Simulation summary

compound & space group & case & theory & V/N [Å³ per atom] & measured \\
\hline
Ge2Si & P3m1, trigonal & +2% axial strain in the [11-20] direction & GGA-PBEsol & 22.2 & - \\
tetragonal WSi2 & I4/mmm, tetragonal & - & PET-OMAD-S (machine-learned potential) & 13.4 & volume = 13.48 Å³/atom (diffraction) \\